r²SCAN+rVV10 run on Ba4OCl6 (P63mc) finished: volume = 29 Å³/atom; vs expt.: volume = 29.31 Å³/atom (diffraction)
r2SCAN meta-GGA run on MnCo4Se8 (F-43m) finished: volume = 19 Å³/atom
r2SCAN meta-GGA run on GaMgON (Pca21) finished: volume = 12 Å³/atom
r²SCAN+U run on W2CaO6 (P1) finished: volume = 13 Å³/atom
r²SCAN+rVV10 run on KPb2Br5 (I4/mcm) finished: volume = 31 Å³/atom
r²SCAN+rVV10 run on Hg3Cs2Ge2S8 (P-1) finished: volume = 28 Å³/atom
r²SCAN+U run on Cr3Ti4P6O24 (P-1) finished: volume = 12 Å³/atom
r²SCAN+rVV10 run on AlCdAsSe (R3m) finished: volume = 25 Å³/atom
r2SCAN meta-GGA run on sodium aluminum tungstate (NaAlW2O8) (C2/c) finished: volume = 14 Å³/atom
r2SCAN meta-GGA run on ScInB2O6 (R-3) finished: volume = 10 Å³/atom
r2SCAN meta-GGA run on GdF3 (Pnma) finished: volume = 13 Å³/atom
r2SCAN meta-GGA run on SnMnAgS4 (Imma) finished: volume = 21 Å³/atom
r²SCAN+rVV10 run on gadolinium sesquichloride (Gd2Cl3) (C2/m) finished: volume = 27 Å³/atom; vs expt.: volume = 26.74 Å³/atom (diffraction)
r2SCAN meta-GGA run on In2Pd3Ca (P63/mmc) finished: volume = 19 Å³/atom
r²SCAN+U run on TaMnSr4O8 (Cmmm) finished: volume = 14 Å³/atom
r2SCAN meta-GGA run on SnB2S4 (Cccm) finished: volume = 19 Å³/atom
r²SCAN+rVV10 run on GaAgSiSe4 (I-4) finished: volume = 24 Å³/atom
r2SCAN meta-GGA run on calcium scandium silicate garnet finished: volume = 11 Å³/atom; vs expt.: volume = 11.40 Å³/atom (diffraction)
r2SCAN meta-GGA run on Sr2Ru3O10 (P-1) finished: volume = 13 Å³/atom
r²SCAN+rVV10 run on DyTlTe2 (R-3m) finished: volume = 34 Å³/atom
r²SCAN+rVV10 run on CaSrTe2 (R-3m) finished: volume = 34 Å³/atom
r2SCAN meta-GGA run on AuCrSe2 (R-3m) finished: volume = 22 Å³/atom
r2SCAN meta-GGA run on ZrSc4N5 (Immm) finished: volume = 11 Å³/atom
r2SCAN meta-GGA run on SrBa2BN3 (P4/mmm) finished: volume = 20 Å³/atom